DFT results

Task: estimate the PBE+D3(BJ) result for HfSSe (C2/m, #12).
Answer: atomic volume 23.0 Å³ per atom

Task: estimate the DFT-PBE result for SiO2 (P6_322, #182) (P = 2 GPa) (remark: doubtful).
Answer: lowest zone-center optical phonon frequency (negative if imaginary) -33.97 1/cm

Q: What does PBE+SOC give for NiSi (P4/mmm, #123)?
A: The electronic DOS in a window of about ±0.4 eV centered on the Fermi energy is 0.330 states/eV per atom.

Task: estimate the DFT-PBE result for AuCu3-type ScPd3.
Answer: formation energy per atom -0.84 eV atom⁻¹

Task: estimate the DFT-PBEsol result for ZrAg (R-3m, #166).
Answer: atomic volume 19.2 Å³ per atom
Experiment gives ZrAg (P4/nmm) a volume of 19.85 Å³/atom (diffraction).

Task: estimate the DFT-PBEsol result for Eu2MgO3 (Immm) (-2.4% biaxial strain in the (010) plane).
Answer: atomic volume 13.1 Å³ per atom

Task: estimate the Stillinger-Weber (force field) result for HgZn2SeTe2 (P3m1, #156).
Answer: atomic volume 27.9 Å³ per atom

Q: What does PBE+D3(BJ) give for SnGe2SiO8 (Pmmm, #47)?
A: The orientationally averaged effective hole mass (harmonic average) is 1.452 m0.